compound; symmetry; case; expt.; functional; remark; result
carbon (C); R-3m; free-standing 2D crystal, 2-layer slab; C (graphene, P63/mmc): work function = 4.34 eV (monolayer, film); LDA; doubtful; work function 4.50 eV
Ga2AlAs2Sb; P3m1; -; -; PET-OMat-S (machine-learned potential); -; "elastic constant C44 29.75 GPa; Poisson's ratio (Hill average) 0.245; Vickers hardness (empirical estimate) 5.078 GPa; longitudinal speed of sound in a polycrystal 4.601 km/s; transverse speed of sound in a polycrystal 2.672 km/s; elastic Debye temperature 299.0 K"
ThSi2; I41/amd; (110) surface, 4.3 Å film; -; PBEsol; -; surface energy 1.26 J/m²
Co3Cu2; P-3m1; Ru-for-Co substitution (Ru_Co) (site 2 of 3), x_Ru = 5.56%; -; PBEsol; -; "density of states within about 0.4 eV of the Fermi level 0.834 states/eV per atom; spin polarisation near the Fermi level -29.10 %; net spin moment of the cell 25.33 μB; largest spin moment on one atom 1.614 μB"
Si5P6O25; R-3; neutral Si-site vacancy (V_Si) (site 3 of 3), relative to the pure elements, supercell of 36 atoms; -; r2SCAN; doubtful: it includes the strain energy of another functional's geometry; defect formation energy 15.98 eV
Si2CO2; I-4m2; sheet, 1 layer; -; revPBE+D3(BJ); -; calculated smallest direct gap 2.817 eV
bromargyrite (silver bromide); -; Se-for-Br substitution (Se_Br), sublattice concentration 1/16; -; PBEsol; -; "lattice constant a 5.674 Å; mean distance from the doped site to its 6 nearest neighbours 2.629 Å; change in volume per atom 0.012 %"
TaWSi4; Cmmm; (010) facet, film thickness 12.0 Å; -; PBE; -; density of states within about 0.2 eV of the Fermi level 0.427 states/eV per atom
InGaSeTe; R3m; -; -; PBE+D3(BJ); -; "lattice constant a 4.045 Å; lattice constant c 24.96 Å; density 5.510 g/cm³; mean distance to the nearest neighbour 2.635 Å; mean spacing of the layers 8.319 Å"
Ge2TeSe; Pmc21; free-standing 2D crystal, 3-layer slab; -; vdW-DF-cx; doubtful; mean electron mass 0.17 electron masses
θ-aluminum oxide; C2/m; (001) facet, film thickness 10.9 Å; -; PBEsol; -; ionization potential 6.63 eV
Nb5C2N3; P-6m2; B substituting for C, 1 in 8; -; PBEsol; -; density of states within about 0.4 eV of the Fermi level 0.462 states/eV per atom
Sn3GeSi8; C2; -; -; LDA; doubtful: it relaxed to a cell whose proportions differ from the given one's by over 8%; energy of formation 0.11 eV per atom
InGaAs2; P3m1; neutral As-site vacancy (V_As) (next to 4 In), 32-atom simulation cell; -; PBEsol; doubtful; "net spin moment of the cell 0.223 μB; largest spin moment on one atom 0.022 μB"
alpha-platinum dioxide; P-3m1; -; -; LDA; -; mean electron mass 0.82 electron masses
BiTaN2S; P-6m2; neutral Bi-site vacancy (V_Bi), 30-atom simulation cell; -; LAK; -; density of states within about 0.4 eV of the Fermi level 0.289 states/eV per atom
thallium arsenic selenide (Tl3AsSe3); R3m; (11-20) facet, film thickness 9.7 Å; -; MACE-MPA-0 (machine-learned potential); -; surface energy 0.19 J/m²
B3 beryllium telluride; -; (110) facet, film thickness 7.9 Å; -; LAK; doubtful: it includes the strain energy of another functional's geometry; surface energy 0.43 J/m²
Zn3InSe3S; P4/mmm; -; -; PBEsol; doubtful: the cell and its end members may not have kept one structure; energy of mixing from In4Se3S and Zn4Se3S in the Pm-3m structure -10.12 meV/atom
In3Ga2PAs4; Imm2; -; -; PBE; -; bulk modulus 55 GPa
CdI2-type magnesium iodide; -; free-standing 2D crystal, 2-layer slab; -; LDA; -; electron affinity 2.94 eV
RuCoSi2; P21; -; -; PBE; doubtful: it includes the strain energy of another functional's geometry; energy of formation -0.54 eV per atom
WC-type vanadium carbide; -; (11-20) facet, film thickness 5.6 Å; -; PBEsol; doubtful; density of states within about 0.2 eV of the Fermi level 0.591 states/eV per atom
In2GaAl2Sb5; Imm2; Sn substituting for Sb (next to 2 Al and 2 Ga), 10% Sn; -; r2SCAN; -; "calculated widest gap near the Fermi level 0.700 eV; calculated gap between filled and empty levels 0.000 eV"
Ga4Al4N4AsP3; R3m; -; -; AM05; -; density of states within about 0.4 eV of the Fermi level 0.092 states/eV per atom
Mg2SnSiN4; I-4; -; -; PET-MAD-S 1.6+D3(BJ) (machine-learned potential); -; "shear modulus (Hill average) 86.34 GPa; Young's modulus (Hill average) 218.2 GPa; elastic constant C11 230.4 GPa; elastic constant C12 101.7 GPa; elastic constant C13 128.9 GPa; elastic constant C33 205.6 GPa"
Cu2ZnSnS2Se2; Fmm2; neutral S self-interstitial (S_i), relative to the pure elements, supercell of 32 atoms; -; PBE+D3; doubtful: it includes the strain energy of another functional's geometry; defect formation energy 2.04 eV
WMoGe2Si2; C2/m; (100) facet, film thickness 4.0 Å; -; PBE; -; density of states within about 0.2 eV of the Fermi level 1.037 states/eV per atom
In2Ga3AlSbAs5; Cm; Cd-for-In substitution (Cd_In) (next to 2 As and 2 Sb), sublattice concentration 1/6; -; PBE+D3(BJ); doubtful: it includes the strain energy of another functional's geometry; substitution energy 0.20 eV
Ge2SiN4; Cc; neutral Si on the Ge site (Si_Ge) (site 2 of 2), relative to the pure elements, supercell of 28 atoms; -; r2SCAN; -; defect formation energy -2.60 eV
Mn2Al5; P4/mbm; (100) facet, film thickness 8.8 Å; -; PBEsol; doubtful: it includes the strain energy of another functional's geometry; surface energy 1.78 J/m²
4H-silicon carbide; -; Sb-for-Si substitution (Sb_Si) (site 2 of 2), (0001)-oriented, in-plane biaxial strain of +1.2%, 1 of 16 sites doped; undoped SiC (4H, P63mc): band gap = 3.27 eV; RPBE; -; "calculated widest gap near the Fermi level 2.023 eV; calculated gap between filled and empty levels 0.000 eV"